Calculated properties

BaRa2Ga3Si3H3 (R3), on the lattice of BaRa2Al3Si3H3 by PET-MAD-S 1.6 (machine-learned potential) => elastic constant C44 28.64 GPa, Poisson's ratio (Hill average) 0.231, longitudinal speed of sound in a polycrystal 3.801 km/s, transverse speed of sound in a polycrystal 2.248 km/s, elastic Debye temperature 262.4 K
tetragonal palladium sulfide, +2.4% strain applied along the [100] axis by r2SCAN0 => calculated band gap 1.64 eV; vs observed: PdS (P42/m): band gap 1.6 eV (approximate, n-type)
hexagonal WSe2 (tungsten diselenide) (P-6m2), (0001) biaxial strain, ε = -1.5% by GFN1-xTB (tight binding) (remark: doubtful: it relaxed to a cell whose proportions differ from the given one's by over 8%) => volume 18.9 Å³/atom; vs observed: unstrained WSe2 (P63/mmc): volume 20.26 Å³/atom (diffraction)
hexagonal In2HfC (P63/mmc) by LDA => lowest optical phonon at the zone centre (negative if imaginary) 36.67 cm⁻¹
B2 CoFe (Pm-3m), +4.5% biaxial strain in the (110) plane by HSEsol => calculated band gap 0.00 eV; vs observed: unstrained CoFe (phase not stated): band gap 0 eV (metallic, no gap)
hexagonal K2UF6 (potassium hexafluorouranate(IV)) (P-62m) by SevenNet-0 (machine-learned potential) => lowest optical phonon at the zone centre (negative if imaginary) 53.25 cm⁻¹
rhombohedral AgRbSn2O3 (R-3m) by DD-PBE0 => onset of strong absorption (10 per μm) 2.545 eV, reflectance at 589 nm 21.52 %, refractive index at 589 nm 2.713, extinction coefficient at 589 nm 0.204, refractive index at 193 nm 1.547, extinction coefficient at 193 nm 0.812
rhombohedral BaCaBiBr (R-3m), cell parameters taken from BaCaSbBr by LAK => calculated smallest direct gap 2.173 eV
rhombohedral Sc4IrPt2Zn (R-3m) by HSE06 => volume 17.6 Å³/atom
monoclinic C20H8N2S4 (P21), pressure: 3 GPa by r2SCAN+D3(BJ) => calculated smallest direct gap 1.752 eV
monoclinic Ta3W6Mo2 (C2/m) by PBEsol => lowest optical phonon at the zone centre (negative if imaginary) 62.50 cm⁻¹
tetragonal V2CoPd9 (P4/mmm) by PET-OMat-S (machine-learned potential) => volume 14.6 Å³/atom
tetragonal CoAl4Ni2Cu (P4mm) by r²SCAN => bulk modulus 165 GPa
monoclinic NaKIn2O2 (Cm) by MACE-MPA-0 (machine-learned potential) => shear modulus (Hill average) 14.20 GPa, Young's modulus (Hill average) 35.33 GPa, Poisson's ratio (Hill average) 0.244, longitudinal speed of sound in a polycrystal 3.242 km/s, transverse speed of sound in a polycrystal 1.886 km/s, elastic Debye temperature 220.9 K
monoclinic Cu2Tl2SiGeSe8 (C2) by PBEsol => hole mass (harmonic mean over directions) 0.143 m_e
tetragonal MnAgTl2Te4 (I-42m) by HSE06 => density of states within about 0.2 eV of the Fermi level 0.316 states/eV per atom, spin polarisation near the Fermi level -40.38 %, largest spin moment on one atom 4.584 μB
trigonal SiSn (P3m1), (0001) biaxial strain, ε = -2.25% by PET-MAD-S 1.6 (machine-learned potential) => energy relative to the unstrained cell 11.05 meV/atom, mean in-plane stress, positive in tension -2.996 GPa
monoclinic Li2Sc2SiS6 (Cc) by MACE-MPA-0+D3(BJ) (machine-learned potential) (remark: doubtful: it relaxed to a cell whose proportions differ from the given one's by over 8%) => volume 20.1 Å³/atom
Sr2Ca2Sb2Te (I4/mmm) by PBEsol => mean electron mass 0.09 m_e
ScNbNi4Al2 (P-6m2) by TM => volume 13.8 Å³/atom
orthorhombic Ta7Mo (Pmmm) by r²SCAN => volume 17.8 Å³/atom
monoclinic Cr2MoTe6 (C2/m) by rVV10 (remark: doubtful) => net moment 0.42 μB/atom
chalcopyrite zinc germanium arsenide (I-42d), +1.6% strain applied along the [100] axis by PBEsol => volume 22.6 Å³/atom; vs observed: unstrained ZnGeAs2 (I-42d): volume 22.40 Å³/atom (diffraction)
orthorhombic RuCo2IrRh2Al6 (Pmm2) by r²SCAN => density of states within about 0.4 eV of the Fermi level 0.256 states/eV per atom
Y2C3N6 (C2/m), +1.2% biaxial strain in the (001) plane by r²SCAN => energy relative to the unstrained cell 1.605 meV/atom, mean in-plane stress, positive in tension 1.999 GPa
orthorhombic Zr3Co4Ge2Si2 (Immm) by HISS => volume 14.0 Å³/atom
Zr2SnSiO8 (Imm2) by PBEsol => mean electron mass 0.46 m_e
tetragonal HgCoC4N4Se4 (I-4), (001) biaxial strain, ε = +0.8% by PBEsol+DMFT => calculated band gap 2.94 eV
tetragonal GeNi6Ga (P4/mmm) by r²SCAN => density of states within about 0.2 eV of the Fermi level 0.566 states/eV per atom, spin polarisation near the Fermi level -68.49 %, largest spin moment on one atom 0.313 μB
monoclinic K4InBrCl4 (Cm), (001) biaxial strain, ε = -2.4% by r²SCAN => calculated smallest direct gap 3.521 eV
monoclinic Ca2LaLuCu2Se6 (Pm) by SevenNet-l3i5 (machine-learned potential) => shear modulus (Hill average) 18.51 GPa, Young's modulus (Hill average) 49.21 GPa, Poisson's ratio (Hill average) 0.329, longitudinal speed of sound in a polycrystal 3.634 km/s, transverse speed of sound in a polycrystal 1.833 km/s, elastic Debye temperature 209.3 K
rhombohedral Ta2V3Rh (R-3m) by SevenNet-0 (machine-learned potential) => energy of formation -0.27 eV/atom